According to PBE, Sb substituting for As (9-fold site) in Cu2MnNiAs2 (P21/m) (25% Sb) has a unit cell dimension a of 6.542 angstrom, a length of lattice vector b of 3.651 angstrom, a cell length c of 7.520 angstrom, an average bond length at the dopant site (9 nearest neighbors) of 2.723 angstrom and a volume change per atom of 2.719 %. At the LDA (VWN) level, the (110) face of fcc copper (6.3 Å thick) (remark: doubtful) shows a D(E) averaged from about 0.2 eV below to about 0.2 eV above E<sub>F</sub> of 0.284 states/eV per atom. According to EAM (force field), FePtNi (#156) (remark: without LO-TO splitting) has an ω<sub>max</sub>(Γ) of 275 cm-1. At the PBE level, a substitutional P impurity at the C site in HfC (hafnium monocarbide) (#139) (6.25% P doping, +1% biaxial strain in the (001) plane) shows a D(E) averaged from about 0.4 eV below to about 0.4 eV above E<sub>F</sub> of 0.153 states/eV per atom. According to PBE, a substitutional Fe impurity at the Ni site in TiNiCu (#107) (1 out of 9) has a D(E) averaged from about 0.4 eV below to about 0.4 eV above E<sub>F</sub> of 0.508 states/eV per atom. At the PBEsol level, the (010) surface of GaAlNP (Cm) (3.5 Å film) shows an E<sub>vac</sub> − E<sub>VBM</sub> of 5.82 eV. At the PBEsol level, a two-dimensional structure of WTe<sub>2</sub> (tungsten telluride) shows a work function φ of 4.43 eV. According to PBE, Nb<sub>2</sub>GeSe (#44) (remark: doubtful) has a D(E) averaged from about 0.2 eV below to about 0.2 eV above E<sub>F</sub> of 0.202 states/eV per atom. According to PBE, a neutral S vacancy defect in hexagonal lanthanum oxysulfide (#164) (30 atoms per supercell) has an average outward displacement of the defect's nearest neighbors of -0.003 angstrom and a maximum host-atom displacement Δr<sub>max</sub> of 0.021 angstrom. According to PBE, a substitutional Cl impurity at the S site (next to 1 Mg and 3 Zn) in MgZn<sub>4</sub>S<sub>3</sub>Se<sub>2</sub> (#160) (16.7% Cl doping) has a unit cell dimension a of 3.984 angstrom, a cell length c of 49.97 angstrom, an average bond length at the dopant site (4 nearest neighbors) of 2.725 angstrom and a volume change per atom of 3.563 %. At the PBEsol level, a neutral Lu vacancy defect (site 2 of 2) in Lu<sub>2</sub>TaNbO<sub>8</sub> (#3) (24 atoms per supercell) (remark: doubtful: the moment doesn't fit the electron count, so bands are partly filled on this k-mesh) shows a total spin magnetic moment of the cell of 1.437 Bohr magnetons and a largest single-site spin moment (m<sub>max</sub>) of 0.214 Bohr magnetons. At the PBEsol level, Ge6TeSe5 (Cm) shows a unit cell dimension a of 7.028 angstrom, a length of lattice vector b of 11.87 angstrom and a cell length c of 6.855 angstrom. When the (110) surface of GaP (F-43m) is measured, the ionisation energy is 6.01 eV ((110) face). According to PBE+D3, the (110) face of cubic gallium(III) phosphide (9.7 Å thick) has an E<sub>vac</sub> − E<sub>VBM</sub> of 5.17 eV. According to PBEsol, a neutral Fe vacancy defect in FeCoB (#46) (in-plane biaxial strain of +1.5%, (001)-oriented ({100} in the tetragonal setting), supercell size 24 atoms) has a D(E) averaged from about 0.4 eV below to about 0.4 eV above E<sub>F</sub> of 0.862 states/eV per atom, a near-E<sub>F</sub> spin polarization of -28.70 %, a total spin magnetic moment of the cell of 20.2 Bohr magnetons and a largest single-site spin moment (m<sub>max</sub>) of 1.964 Bohr magnetons. At the PBEsol level, a substitutional Nb impurity at the Ti site in TiMoN<sub>2</sub> (#187) (11.1% Nb doping) shows a D(E) averaged from about 0.4 eV below to about 0.4 eV above E<sub>F</sub> of 0.307 states/eV per atom. At the PBE level, a (11-20) thin film of AlCu (around 8 Å thick, {110} surface in the parent cubic setting) (remark: doubtful) shows a D(E) averaged from about 0.2 eV below to about 0.2 eV above E<sub>F</sub> of 0.480 states/eV per atom. At the PBEsol level, the (100) face of SnSiO<sub>4</sub> (#31) (7.4 Å thick) shows an E<sub>surf</sub> of 1.64 J m⁻². According to MACE-MPA-0 (machine-learned potential), SnGeO<sub>4</sub> (#65) has a cell volume per atom of 11.1 Å³ per atom. According to PBEsol, RuIrBr<sub>6</sub> (#162) has a D(E) averaged from about 0.4 eV below to about 0.4 eV above E<sub>F</sub> of 0.390 states/eV per atom. According to LDA, the (10-10) face of Ga<sub>2</sub>InN<sub>3</sub> (#164) (5.3 Å thick) has a work function φ of 3.80 eV. At the PBE level, the (100) face of HfTiN (#31) (7.9 Å thick) shows a work function φ of 3.22 eV. According to PBE+D3(BJ), a neutral Ga vacancy defect in In<sub>2</sub>GaAs<sub>3</sub> (#119) (pure-element reservoirs, 30-atom supercell) (remark: doubtful: it includes the strain energy of another functional's geometry) has an E<sub>f</sub> of 2.79 eV. According to PBE, a neutral W vacancy defect (site 1 of 2) in W<sub>3</sub>MoSi<sub>8</sub> (#47) (24 atoms per supercell) has a D(E) averaged from about 0.4 eV below to about 0.4 eV above E<sub>F</sub> of 0.161 states/eV per atom. According to LDA, ZrTe<sub>2</sub> (zirconium ditelluride) (#164) has a D(E) averaged from about 0.2 eV below to about 0.2 eV above E<sub>F</sub> of 0.341 states/eV per atom and a mean carrier speed at the Fermi energy of 5.466 10⁵ m/s. According to r2SCAN+rVV10, S2 Se2 V1 W1 (P3m1) (remark: doubtful: it includes the strain energy of another functional's geometry) has a formation enthalpy of -0.87 eV atom⁻¹. At the MACE-MPA-0 (machine-learned potential) level, the (001) face of BiPO<sub>4</sub> (bismuth(III) phosphate) (#63) (10.8 Å thick) shows an E<sub>surf</sub> of 0.36 J m⁻². According to PBEsol+D3(BJ)-ATM, a two-dimensional structure of TlGaTeS (#160) (2-layer stack) has a DOS at the Fermi level of 0.263 states/eV per atom. According to rev-vdW-DF2, a two-dimensional structure of HfTiS<sub>2</sub>Se<sub>2</sub> (#6) (1 monolayer) has a work function φ of 5.57 eV. According to PBEsol, the (001) face of B20 manganese monosilicide (#198) (6.7 Å thick) has a magnetic moment of 0.85 μB per atom. At the PBEsol level, a (001) thin film of NbC (niobium monocarbide) (~11 Å thick, outermost Nb replaced by Ti) shows a work function φ of 4.04 eV. At the PBEsol level, Al<sub>2</sub>GaP<sub>3</sub> (#36) shows a formation energy referenced to the P63mc phases of GaP and AlP of 2.231 meV per atom. At the LDA level, a substitutional Cl impurity at the O site (next to 3 Pt) in IrPtO<sub>4</sub> (#164) (25% Cl doping, -1.6% biaxial strain in the (0001) plane) shows a D(E) averaged from about 0.4 eV below to about 0.4 eV above E<sub>F</sub> of 0.806 states/eV per atom.